DFT results

formula; space group; case; experiment; functional; remark; result
Sn5SeTe4; R-3m; (11-20) surface, 6.6 Å film; -; PET-OMat-S (machine-learned potential); -; γ_surf 0.4 J m⁻²
In2PSb; P3m1; -; -; DFT (PBEsol); -; "average DOS within approximately ±0.2 eV of the Fermi level 0.052 states/eV per atom; G_H 23.09 GPa; polycrystalline Young's modulus (Hill) 60.53 GPa; elastic constant C11 84.77 GPa; elastic constant C12 40.60 GPa; elastic constant C13 30.81 GPa"
rock-salt InN; -; tungsten substituting for indium (W(In)), 1 in every 16 substituted; -; PET-MAD-S 1.6 (machine-learned potential); -; substitution energy E_sub 0.4 eV
NaCl-type CaSe; -; neutral selenium self-interstitial (Seᵢ), simulation box of 32 atoms; undoped CaSe (NaCl structure, Fm-3m): band gap = 3.85 eV (2 K, indirect, X-Gamma); DFT (PBEsol); -; "calculated widest DOS gap near the Fermi level E_F 1.728 eV; calculated energy gap between occupied and unoccupied states 1.728 eV"
InGaTe₂; -; cadmium substituting for gallium (Cd(Ga)) in a sheet, 1 in every 9 substituted; -; PBEsol+D3; doubtful: a missing or small moment may come from starting with too little spin, or none; "net spin magnetization integrated over the cell 0.000 μB; largest atomic spin magnetic moment 0.000 μB"
fluorite CdF₂(111); -; 6.2 Å slab; CdF2 (Fm-3m): ionisation energy = 11.7 eV (photoemission threshold, Ar-sputtered and annealed surface, UPS); rVV10; -; ionization potential 8.4 eV
TiNb₂CN₂; P-3m1; -; -; DFT (PBE); -; average DOS within approximately ±0.4 eV of the Fermi level 0.436 states/eV per atom
FeAl; R-3m; -; -; r2SCAN meta-GGA; -; net magnetic moment μ 0.4 Bohr magnetons per atom
Sc4InGa; P-6m2; (11-20) surface, 9.9 Å film; -; MACE-MPA-0 (machine-learned potential); -; γ_surf 1.1 J m⁻²
D022 TiAl3; I4/mmm; (100) surface, 7.6 Å film; -; DFT (PBE); doubtful: it includes the strain energy of another functional's geometry; γ_surf 1.8 J m⁻²
Sn₂GeSi(11-20); R3m; H-terminated 6.4 Å slab; -; HSEsol; -; ionization potential 5.1 eV
ZrTiSi₂; Pmn2₁; germanium substituting for silicon (Ge(Si)) (next to 2 Si, 4 Ti and 3 Zr), 1 in every 16 substituted; -; DFT (PBE); -; substitution energy E_sub 0.4 eV
GaB6As; C2; neutral As-on-Ga antisite (site 1 of 2), 32-atom cell; -; r2SCAN meta-GGA; doubtful: the average over energy may be far from the value at the Fermi level itself, and can even change the other way; average DOS within approximately ±0.4 eV of the Fermi level 0.026 states/eV per atom
CoCu(11-20); P-6m2; 6.1 Å slab; -; DFT (PBE); -; "average DOS within approximately ±0.2 eV of the Fermi level 1.033 states/eV per atom; spin polarization around the Fermi energy -71.43 %; largest atomic spin magnetic moment 1.820 μB"
rhombohedral Sb; -; at a (0001) biaxial strain of +1.5%; -; DFT (PBE); -; average DOS within approximately ±0.4 eV of the Fermi level 0.247 states/eV per atom
HfO₂(100); Pca2₁; 10.4 Å slab; -; DFT (PBE); doubtful: it includes the strain energy of another functional's geometry; γ_surf 1.3 J m⁻²
Mn₂Fe₃Co₃; R-3m; -; -; DFT-LDA; -; "average DOS within approximately ±0.4 eV of the Fermi level 1.111 states/eV per atom; spin polarization around the Fermi energy 15.39 %; largest atomic spin magnetic moment 2.529 μB"
HfZrO4; P21; (001) surface, 10.6 Å film; -; HSE06@PBE; -; calculated direct gap E_g,dir 4.131 eV
AlH3; Pnnm; -; AlH3 (R-3c): optical gap = 3.72 eV (powder, UV-vis diffuse reflectance absorption edge); r2SCAN meta-GGA; -; calculated energy gap 3.8 eV
Sb₄S₃Te₃; Cm; 2D form, 1-layer; -; PBE+D3; doubtful: it includes the strain energy of another functional's geometry; formation energy from the elements -0.1 eV atom⁻¹
ZrSeTe; P3m1; 2D form, 1-layer; -; optB88-vdW; doubtful; work function 5.0 eV
GeC₇; P-43m; -; -; DFT (PBEsol); -; compression modulus 335 GPa
MgCd₂SeTe₂(010); Cm; 11.2 Å slab; -; HSE06@PBE; -; calculated direct gap E_g,dir 2.393 eV
TiNbGe₂(010); Cmmm; 7.0 Å slab; -; PET-OMat-S (machine-learned potential); -; γ_surf 0.9 J m⁻²